DFT results

Compound	Symmetry	System	Theory	Result	observed
C3H3N7O3	P-1, No. 2	ε_biax = +0.8% in the (100) plane	rVV10	mean atomic volume 10.8 Å³/atom	unstrained C3H3N7O3 (P-1): volume = 10.86 Å³/atom (150 K, diffraction)
Hg2GeSiAs4	P1	-	DFT-PBEsol	mean atomic volume 24.9 Å³/atom	-
LiAlSe2 (lithium aluminum selenide)	Aem2, No. 39	-	DSH	calculated band gap Eg 3.28 eV	LiAlSe2 (Pna21): band gap = 3.6 eV (powder, optical band gap)
Zr4PtIn3	P4/mmm	-	optPBE-vdW	DOS near EF (about ±0.2 eV) 0.729 states/eV per atom	-